NiMoO4 (Cmcm), spins parallel / Hartree-Fock / magnetic moment 0.33 μB per atom
CuNb (Pm-3m) / LDA / volume 14.3 Å³ per atom
MoCoNi2Si5 (Imm2), +1% biaxial strain in the (100) plane / PBEsol / density of states within about 0.2 eV of the Fermi level 0.563 states/eV per atom / energy relative to the unstrained cell 2.583 meV/atom / mean in-plane stress, positive in tension 3.180 GPa
TiCo3Al2 (P4/mmm) / r2SCAN (remark: doubtful) / elastic constant C44 125.0 GPa / orbital moment of the most magnetic element 0.019 μB / Poisson's ratio (Hill average) 0.261 / longitudinal speed of sound in a polycrystal 6.991 km/s / transverse speed of sound in a polycrystal 3.977 km/s / elastic Debye temperature 574.9 K
LaNi3PtAl6 (Amm2) / r2SCAN / density of states within about 0.4 eV of the Fermi level 0.408 states/eV per atom
Sn2Cd2S3Te (P4mm) / PBEsol / formation energy -0.36 eV per atom
Pb5GeO8 (P-1) / rev-vdW-DF2 / volume 16.3 Å³ per atom
Co2Ga2Ge (P-3m1), +2% biaxial strain in the (0001) plane, other dimensions held / PET-OMat-S (machine-learned potential) / energy relative to the unstrained cell 10.96 meV/atom / mean in-plane stress, positive in tension 6.051 GPa
Pb2SeTe (Pmn2_1), on the lattice of Sn2SeTe / vdW-DF-cx (remark: doubtful: the gap is so narrow that the bands may be crossed or inverted) / computed band gap 0.04 eV; vs experiment: unstrained PbSe0.5Te0.5 (alloy, Fm-3m): band gap 0.3 eV (300 K, optical gap)
FeAg8 (I4/mmm) / OFR2 (remark: doubtful: it includes the strain energy of another functional's geometry) / formation energy 0.15 eV per atom
Al5As4Sb (Imm2), +2.4% biaxial strain in the (001) plane / vdW-DF-cx / computed band gap 1.02 eV
PbZn7O8 (P3m1), +4.5% biaxial strain in the (0001) plane, other dimensions held / LAK / computed band gap 1.45 eV
K2ZrTaC6 (Fm-3m) / HSE06 (remark: doubtful) / density of states within about 0.2 eV of the Fermi level 0.479 states/eV per atom
TaSn2SSe5 (P3m1) / SCAN+rVV10 / density of states within about 0.2 eV of the Fermi level 0.268 states/eV per atom
ZrSiSe4 (I41/amd) / SevenNet-0 (machine-learned potential) / formation energy -0.68 eV per atom
wolframite-type GaTaO4 (P2/c), -2% biaxial strain in the (010) plane / PET-OMAD-S (machine-learned potential) / volume 10.4 Å³ per atom
TiPtGe (P-43m) / PET-OMat-S (machine-learned potential) / bulk modulus 129 GPa
Sr3Cu2Fe2O5S2 (I4/mmm) / r2SCAN / density of states within about 0.4 eV of the Fermi level 0.223 states/eV per atom / spin polarisation near the Fermi level -46.41 % / largest spin moment on one atom 3.950 μB
LiO2 (Pnnm) / LDA / computed band gap 0.00 eV
PtCoNiSi6 (Imm2) / PBEsol / volume 13.7 Å³ per atom
Ag2ZrCl6 (R-3) / HSE06+D3(BJ) / formation energy -1.38 eV per atom
CuMoO4 (Cmcm), +0.8% uniaxial strain along [100] / r2SCAN / volume 12.8 Å³ per atom; vs experiment: unstrained CuMoO4 (P-1): volume 12.68 Å³/atom (diffraction)
CoPdSi (P63/mmc) / SevenNet-l3i5 (machine-learned potential) / lowest optical phonon at the zone centre (negative if imaginary) 69.64 cm⁻¹
Cs2FeSe2O6 (R-3m) / PBEsol / volume 17.1 Å³ per atom
Li2AlGaSe2Te2 (P1) / PBEsol / formation energy -0.72 eV per atom
BaSn3O4 (P-62c) / HSE06 / electron effective mass 0.51 electron masses
SrNb2O6 (P-31m), -1.6% biaxial strain in the (0001) plane / PBEsol / energy relative to the unstrained cell 7.190 meV/atom / mean in-plane stress, positive in tension -4.923 GPa
AgZn5 (P-62m) / PBEsol+D3(BJ) / density of states within about 0.2 eV of the Fermi level 0.161 states/eV per atom
ZrSO (Pnma) / r²SCAN+D3(BJ) / hole mass (harmonic mean over directions) 0.803 m_e / shear modulus (Hill average) 49.47 GPa / Young's modulus (Hill average) 129.8 GPa / Poisson's ratio (Hill average) 0.312
Ti3Co3RuAl (C222_1), +6.75% shear strain between [100] and [010] / PBEsol / mean distance to the nearest neighbour 2.460 Å / shortest distance from Co to its first shell of neighbours 2.429 Å / longest distance from Co to its first shell of neighbours 3.006 Å
Sn3S4SeTe (P3m1) / r²SCAN+D3(BJ) / density 5.104 g/cm³ / mean distance to the nearest neighbour 2.650 Å / lattice constant a 3.751 Å / lattice constant c 18.45 Å / mean distance from the Sn site to its 6 nearest neighbours 2.661 Å
Sr2AgHgBi2 (P3m1), -0.75% biaxial strain in the (0001) plane / PBEsol / volume 30.2 Å³ per atom